Calculated properties

- rhombohedral HfTiGe (R3m, No. 160): r²SCAN+D3(BJ) E$_{form}$ -0.20 eV/atom
- trigonal CdZn$_{2}$S$_{3}$ (P3m1, No. 156): DFT (PBEsol) E$_{form}$ -0.72 eV/atom
- tetragonal InSn$_{3}$ (I4/mmm, No. 139): DFT (PBEsol) E$_{form}$ -0.01 eV/atom
- trigonal InAlPSb (P3m1, No. 156): DFT (PBEsol) E$_{form}$ -0.12 eV/atom
- tetragonal LaAgSb$_{2}$ (P4/nmm, No. 129): DFT (PBEsol) E$_{form}$ -0.78 eV/atom
- tetragonal Zr$_{2}$Ni (I4/mcm, No. 140): DFT (PBE) E$_{form}$ -0.34 eV/atom; vs expt.: formation enthalpy = -93.61 kJ/mol (298 K, direct synthesis calorimetry)
- K8TeSe3 (Pm-3m): PET-OMAD-S (machine-learned potential) E$_{form}$ -1.06 eV/atom
- rhombohedral CsRbO$_{6}$Br$_{2}$ (R3m, No. 160): WC E$_{form}$ -0.86 eV/atom
- trigonal ScYAlN$_{3}$ (P3m1, No. 156): MACE-MPA-0 (machine-learned potential) E$_{form}$ -1.50 eV/atom
- trigonal ZrWC (P3m1, No. 156): r2SCAN meta-GGA E$_{form}$ -0.42 eV/atom
- rhombohedral Hf$_{2}$CN (R$\bar{3}$m, No. 166): r2SCAN meta-GGA E$_{form}$ -1.59 eV/atom
- tetragonal Ru$_{2}$GeSi (P4/mmm, No. 123): MACE-MPA-0 (machine-learned potential) E$_{form}$ -0.44 eV/atom
- hexagonal YLiGe (P6$_{3}$mc, No. 186): DFT (PBE) E$_{form}$ -0.72 eV/atom
- tetragonal TiHfCN (P4/mmm, No. 123): DFT (PBEsol) E$_{form}$ -1.45 eV/atom
- trigonal Zr$_{2}$CN (P$\bar{3}$m1, No. 164): DFT-LDA E$_{form}$ -1.47 eV/atom
- L12 Pt$_{3}$Sc (Pm$\bar{3}$m, No. 221): DFT (PBEsol) E$_{form}$ -1.06 eV/atom; vs expt.: formation enthalpy = -380 kJ/mol